Computed values

At the r2SCAN level, the (010) surface of MgPb3S3Se (Cm) (6.1 Å film) shows an ionization potential of 4.82 eV. At the MACE-MPA-0 (machine-learned potential) level, FeMnCo2Ni8 (P-31m) shows a shear modulus (Hill average) of 80.74 GPa, a Young's modulus (Hill average) of 210.9 GPa, an elastic constant C11 of 296.1 GPa, an elastic constant C12 of 141.8 GPa, an elastic constant C13 of 99.74 GPa and an elastic constant C33 of 359.3 GPa. According to r2SCAN, the (110) surface of Pd2Au2Al (I4/mmm) (8.2 Å film) has a density of states within about 0.2 eV of the Fermi level of 0.251 states/eV per atom. At the r2SCAN level, Zn substituting for Ti (Zn_Ti) (6-fold site) in epsilon-TiO (1 in 18) shows a density of states within about 0.4 eV of the Fermi level of 0.185 states/eV per atom. According to HSE06+D3(BJ), a nanosheet of Hf3SSe2Te3 (R3) (2 layers) has a theoretical band gap of 0.41 eV. According to PBEsol, a neutral missing vanadium atom (Va_V) in copper vanadium sulfide Cu3VS4 (I-42m) (32-atom cell) has a mean outward shift of the defect site's first shell of neighbours of -0.138 Å and a largest shift of a host atom of 0.197 Å. According to WC, Ca substituting for Ba in cubic BaF2 (Fm-3m) (1 in 8) has a theoretical widest gap near the Fermi level of 6.473 eV and a theoretical gap between filled and empty levels of 6.473 eV. When undoped BaF2 (Fm-3m) is measured, the band gap is 10.6 eV (probably a direct gap, at 298 K, by two-photon absorption). According to r2SCAN, a (110) slab of Mg2YAg intermetallic (F-43m) (5.0 Å film) has a mean distance to the nearest neighbour of 2.905 Å, a distance between the film's outermost nuclei of 3.349 Å and a shortest distance between two atoms of 2.842 Å.